Computed values

PBEsol predicts that manganese aluminum (Cmcm) has an atomic volume of 13.1 Å3/atom. SCAN gives MgVSi (P4/nmm) (at a pressure of 4 GPa) an atomic volume of 15.5 Å3/atom. r2SCAN predicts that rutile germanium oxide (P4₂/mnm) (uniaxial [110] strain of -1%) has an atomic volume of 9.2 Å3/atom. As measured, unstrained GeO2 (P42/mnm) has a volume of 9.21 Å³/atom (diffraction). r2SCAN gives mazorite (Ba₃P₂O₈) an atomic volume of 14.7 Å3/atom. In experiments on it, the volume is 14.63 Å³/atom (300 K, diffraction). vdW-DF-cx predicts that Ga₂AlB₂N₅ (R3m) has an atomic volume of 9.1 Å3/atom. optB86b-vdW predicts that Y₃O₄Br (P4/mmm) has an atomic volume of 17.0 Å3/atom. GFN1-xTB (tight binding) gives diamond cubic elemental tin an atomic volume of 34.4 Å3/atom. In the lab, it shows a volume of 34.19 Å³/atom (diffraction). AM05 gives Cs₂AuAs (Cmcm) (+1.5% (001) biaxial strain) an atomic volume of 37.2 Å3/atom. PBEsol predicts that CoPt₂ (Immm) has an atomic volume of 13.7 Å3/atom. PBEsol predicts that chalcopyrite silver gallium ditelluride has an atomic volume of 29.8 Å3/atom. When it is measured, the volume is 29.51 Å³/atom (diffraction). HSE06+D3 gives LiC2N3 (Cmcm) an atomic volume of 11.3 Å3/atom. LDA gives mercury selenogallate (P-42m) an atomic volume of 24.6 Å3/atom.